We ran r2SCAN meta-GGA on the RhNi3 (0001) surface [No. 194] (d_slab = 8.2 Å) and found that its density of electronic states g(E) within roughly 0.2 eV on either side of the Fermi level is 1.156 states/eV per atom, its spin polarization ratio near the Fermi energy is -76.04 % and its largest local spin magnetic moment μ_spin is 1.041 μB.
When Au substituting for Ni in Ru3IrNiAl5 [P4mm] (1 in 4) is calculated with r2SCAN meta-GGA, the density of electronic states g(E) within roughly 0.4 eV on either side of the Fermi level is 0.434 states/eV per atom.
We ran r2SCAN+rVV10 on a neutral Ag-on-Cu antisite in Ni3AgCu2Sn2 [No. 115] (32-site supercell, all Δμ = 0 relative to the elemental phases) and found that its formation enthalpy is 0.44 eV.
We ran DFT (PBEsol) on Mn2Zr3S8 [No. 12] and found that its net spin moment is 0.72 Bohr magnetons per atom.
When dilithium hexafluorozirconate [No. 162] is calculated with r2SCAN+rVV10, the volume per atom is 10.8 Å^3/atom. When it is measured, the volume is 11.09 Å³/atom (diffraction).
We ran AK13 on a Zn atom occupying a Mo lattice site in MgMoN2 [No. 194] (site fraction 1/8) (remark: doubtful: the moment doesn't fit the electron count, so bands are partly filled on this k-mesh) and found that its total spin moment m_s of the cell is 2.127 μB and its largest local spin magnetic moment μ_spin is 0.612 μB.
We ran DFT (PBEsol) on the Pb3SnSe4 (100) surface [No. 139] (d_slab = 6.1 Å) and found that its ionization energy is 4.25 eV.
When a neutral Mo vacancy in Nb2MoCN2 [No. 156] (24-site supercell, all Δμ = 0 relative to the elemental phases) is calculated with MACE-MPA-0 (machine-learned potential), the formation enthalpy is 2.62 eV.
When Pb3SnSe3Te [No. 38] is calculated with r2SCAN meta-GGA, the unit-cell parameter a is 4.401 Å, the b-axis lattice constant is 12.46 Å and the lattice parameter c is 8.858 Å.
We ran HSE06@PBE on the (110) surface of zinc-blende AlAs [F-43m] (4.0 Å film) and found that its E_vac − E_CBM is 3.41 eV. Measurements on AlAs (F-43m) find an electron affinity of 3.5 eV (300 K).
When the (11-20) surface of MnNiF6 [R-3] (9.9 Å film) is calculated with r2SCAN meta-GGA, the E_vac − E_CBM is 8.18 eV.
When Sn substituting for Mn in MnCo2Ge [Fm-3m] (1 in 8) is calculated with DFT (PBEsol), the unit-cell parameter a is 5.699 Å, the ⟨d⟩ from the doped site to its 8 NNs is 2.506 Å and the volume change per atom is 2.474 %.
When the CaPt2AlSi (100) surface [No. 129] (d_slab = 4.1 Å) is calculated with r2SCAN meta-GGA (remark: doubtful), the vacuum work function is 3.42 eV.
When ordered Cd0.5Zn0.5Te [No. 26] is calculated with HSE06 hybrid DFT, the unit-cell parameter a is 4.466 Å, the b-axis lattice constant is 7.788 Å, the lattice parameter c is 7.366 Å, the crystallographic density D_x is 5.614 g/cm3, the mean distance to the closest neighbouring atom is 2.706 Å and the shortest interatomic contact is 2.660 Å.
We ran HSE06 hybrid DFT on the (010) surface of Ag2Cu2TeO6 [C2/m] (13.2 Å film) (remark: not the ground state) and found that its γ_surf is 0.88 J/m^2.
We ran rVV10 on bismuth sulfide bromide [No. 11] and found that its m_e* is 0.29 mₑ.
We ran DFT (PBEsol) on Zr4PtGa [I422] (remark: without LO-TO splitting) and found that its highest Γ-point phonon frequency is 244 cm^-1.
We ran r2SCAN meta-GGA on Sc2ZrAl6 [No. 191] and found that its density of electronic states g(E) within roughly 0.2 eV on either side of the Fermi level is 0.309 states/eV per atom.
We ran DFT-LDA on Fe5Si [P-3m1] and found that its density of electronic states g(E) within roughly 0.2 eV on either side of the Fermi level is 0.866 states/eV per atom, its spin polarization ratio near the Fermi energy is -5.64 % and its largest local spin magnetic moment μ_spin is 2.285 μB.
We ran PET-OMat-S (machine-learned potential) on Ba5Cd6 [No. 187] and found that its volume per atom is 37.3 Å^3/atom.
We ran SevenNet-0 (machine-learned potential) on MgIr8 [I4/mmm] and found that its E_form is -0.11 eV per atom.
When a neutral Cd-on-Na antisite in Na2CdBr4 [No. 65] (28-site supercell, all Δμ = 0 relative to the elemental phases) is calculated with DFT (PBEsol), the formation enthalpy is 3.09 eV.
We ran DFT (PBEsol) on CoCuAl [No. 11] and found that its density of electronic states g(E) within roughly 0.4 eV on either side of the Fermi level is 0.791 states/eV per atom, its spin polarization ratio near the Fermi energy is -52.75 % and its largest local spin magnetic moment μ_spin is 1.332 μB.
We ran r2SCAN+D3(BJ) on the Ca4In3 (11-20) surface [No. 148] (d_slab = 14.5 Å) and found that its density of electronic states g(E) within roughly 0.2 eV on either side of the Fermi level is 0.735 states/eV per atom.
We ran DFT-LDA on the D023 zirconium trialuminide (100) surface (d_slab = 6.0 Å) and found that its density of electronic states g(E) within roughly 0.2 eV on either side of the Fermi level is 0.715 states/eV per atom.
We ran DFT-LDA on the (001) surface of V2Pt [Fmmm] (17.6 Å film) and found that its vacuum work function is 5.10 eV.
When Zr10Ga6C [P-31m] is calculated with BEEF-vdW (remark: doubtful: it includes the strain energy of another functional's geometry), the E_form is -0.59 eV per atom.
When a neutral Hg vacancy (next to 1 S and 3 Se) in ordered HgS0.5Se0.5 [No. 156] (36-site supercell, all Δμ = 0 relative to the elemental phases) is calculated with optB88-vdW (remark: doubtful: it includes the strain energy of another functional's geometry), the formation enthalpy is 1.27 eV.
When a neutral Fr vacancy in Fr2AgBiCl6 [No. 225] (calculated in a cell of 30 atoms) is calculated with r2SCAN meta-GGA, the average nearest-neighbor outward relaxation at the defect site is 0.055 Å and the maximum atomic displacement in the host lattice is 0.083 Å.
We ran r2SCAN meta-GGA on a P atom occupying a Se lattice site in ordered Mg0.5Zn0.5Se0.5Te0.5 [No. 160] (site fraction 1/16) and found that its unit-cell parameter a is 4.264 Å, its lattice parameter c is 20.99 Å, its ⟨d⟩ from the doped site to its 4 NNs is 2.410 Å and its volume change per atom is -0.292 %.
We ran PET-OMat-S (machine-learned potential) on RuZn6 [No. 225] and found that its G_Hill is 51.39 GPa, its E_Hill is 132.5 GPa, its c11 is 149.4 GPa, its c12 is 82.31 GPa, its c44 is 68.40 GPa and its isotropic Poisson ratio (VRH) is 0.289.
When an In atom occupying a Ga lattice site (site 3 of 4) in Ga4Al3AsSb6 [No. 8] (site fraction 1/12) is calculated with r2SCAN+SOC (remark: doubtful: it includes the strain energy of another functional's geometry), the substitutional energy is 0.10 eV.